Simulation summary

Within MACE-MPA-0 (machine-learned potential), GeRu4Si3 (#146) is found to have a heat of formation of -0.56 eV/atom.
Within PET-OMat-S (machine-learned potential), Cu4GaO8V (#119) is found to have a lowest optical phonon frequency at Γ (imaginary shown as negative) of 100.1 1/cm.
Within EAM (force field), AlCo2Mo (#123) (remark: doubtful: it relaxed to a cell whose proportions differ from the given one's by over 8%) is found to have a G_H of 37.34 GPa, an aggregate Young's modulus Y (VRH) of 100.5 GPa, an elastic stiffness constant C11 of 148.1 GPa, an elastic stiffness constant C12 of 93.32 GPa, an elastic stiffness constant C13 of 101.2 GPa and an elastic stiffness constant C33 of 107.7 GPa.
O3TiV (#161) (on the lattice of CrVO3) was studied in HSE06, where its computed band gap E_g equals 0.00 eV.
H2SeSi (#123) was studied in PBE, where its heat of formation equals 0.23 eV/atom.
Within PBE, AgLaO6V2 (#123) (at 2 GPa) is found to have a volume strain ε_V of -1.022 %.
Mo4TaTi (#10) (-0.75% biaxial strain in the (001) plane) was studied in PBE, where its DOS within ~0.2 eV of E_F equals 0.812 states/eV per atom, its E_strained − E_unstrained equals 1.825 meV atom⁻¹ and its half-trace of the in-plane stress tensor (compression negative) equals -2.348 GPa.
H2NNa (#82) (at 2 GPa) was studied in PET-OMat-S (machine-learned potential), where its cell volume per atom equals 11.3 Å3/atom. As measured, H2NNa (Fddd) at ambient pressure has a volume of 11.79 Å³/atom (diffraction).
MoO6Zr (#25) was studied in PBEsol, where its heat of formation equals -1.94 eV/atom.
Within HSE06@PBE, O3SnZn (#161) (+1% biaxial strain in the (0001) plane) is found to have a computed band gap E_g of 2.62 eV. Experiment gives unstrained O3SnZn (R3c) a band gap of 3.4 eV.
N5Ti4Zr (#166) was studied in AM05, where its DOS within ~0.2 eV of E_F equals 0.415 states/eV per atom.
Within GFN1-xTB (tight binding), rock-salt TiC (Fm-3m) (+2% uniaxial strain along [001], other dimensions held) (remark: without LO-TO splitting) is found to have a highest phonon wavenumber at q = 0 (without LO–TO splitting) of 379 1/cm.
MnO8SnTa2 (#12) (+0.8% biaxial strain in the (100) plane) was studied in PET-OMat-S (machine-learned potential), where its cell volume per atom equals 15.2 Å3/atom.
NbMnB2 (Amm2) was studied in PBEsol, where its DOS within ~0.2 eV of E_F equals 0.598 states/eV per atom, its Fermi-surface average of v_F equals 2.982 10⁵ m/s, its spin polarization near E_F equals 36.90 % and its largest atomic spin magnetic moment equals 1.629 μ_B.
Within r2SCAN, Ge3O7Zn (#5) is found to have an average Zn-site bond length (4 nearest neighbors) of 1.995 Å.
Ni3Fe (R-3m) (-3.6% uniaxial strain along [0001]) was studied in PBEsol, where its a-axis lattice constant equals 2.482 Å, its c-axis length equals 23.31 Å, its mass density equals 9.287 g/cm^3, its mean distance to the closest neighbouring atom equals 2.414 Å, its minimum first-shell distance around Fe equals 2.413 Å and its longest Fe–neighbour distance in the first coordination sphere equals 2.482 Å.
In2N5Sc2Y (#44) (-1% uniaxial strain along [100]) was studied in PBE, where its cell volume per atom equals 12.8 Å3/atom.
Within PBE, TiTaRu2 (P4/mmm) is found to have a DOS within ~0.2 eV of E_F of 0.822 states/eV per atom, a Fermi-surface average of v_F of 3.305 10⁵ m/s, a G_H of 78.67 GPa, an aggregate Young's modulus Y (VRH) of 212.0 GPa, an elastic stiffness constant C11 of 348.3 GPa and an elastic stiffness constant C12 of 141.6 GPa.
Within PBE, GeO8Si3 (#10) (-1% biaxial strain in the (001) plane) is found to have a computed minimum direct band gap of 3.713 eV.
Ge2SiSn (#115) was studied in r2SCAN (remark: doubtful: differences from other cells or methods may come from unequal k-meshes, smearings or other settings), where its elastic stiffness constant C44 equals 56.66 GPa.
Within LDA, MoReS4 (#187) (at 6 GPa) is found to have a DOS within ~0.2 eV of E_F of 0.541 states/eV per atom.
Within r2SCAN, HfZr (#187) (-1.5% biaxial strain in the (0001) plane) is found to have a DOS within ~0.2 eV of E_F of 0.785 states/eV per atom, a Fermi-surface average of v_F of 3.726 10⁵ m/s, an E_strained − E_unstrained of 6.870 meV atom⁻¹ and a half-trace of the in-plane stress tensor (compression negative) of -3.147 GPa.
chlorargyrite (AgCl) was studied in r2SCAN, where its orientationally averaged electronic relative permittivity ε_r,∞ equals 4.523. Experiment gives AgCl (Fm-3m) an electronic permittivity of 4.04 (square of refractive index).
Within mBJ, In4N5Y (#87) (+1.5% biaxial strain in the (001) plane) is found to have a computed band gap E_g of 1.25 eV.
Within PBE, Al2Co2TiW (#6) is found to have a cell volume per atom of 13.4 Å3/atom.
W2Mo2SeTe7 (Pm) (-1.5% uniaxial strain along [010]) was studied in rev-vdW-DF2, where its a-axis lattice constant equals 6.087 Å, its b equals 3.455 Å, its c-axis length equals 14.05 Å, its mass density equals 8.610 g/cm^3, its mean distance to the closest neighbouring atom equals 2.682 Å and its minimum first-shell distance around Mo equals 2.563 Å.
Within PBE, O6SnSr2Ti (#87) (+2.4% biaxial strain in the (001) plane, other dimensions held) is found to have an E_strained − E_unstrained of 14.32 meV atom⁻¹ and a half-trace of the in-plane stress tensor (compression negative) of 7.315 GPa.
Within PBE, Be2Cd2Se3Te (#25) is found to have a computed minimum direct band gap of 0.842 eV.
bulk Janus 3R-MoSSe (-1% biaxial strain in the (0001) plane) was studied in PBE+D3(BJ), where its lowest optical phonon frequency at Γ (imaginary shown as negative) equals 207.3 1/cm.
MnNiP2S6 (#5) was studied in TASK, where its magnetic moment equals 0.30 μ_B/atom.
S2V (#58) was studied in AM05 (remark: doubtful: it includes the strain energy of another functional's geometry), where its heat of formation equals -0.86 eV/atom.
BiGe2LiO6 (#123) (at 6 GPa) was studied in PBE (remark: without LO-TO splitting), where its highest phonon wavenumber at q = 0 (without LO–TO splitting) equals 872 1/cm.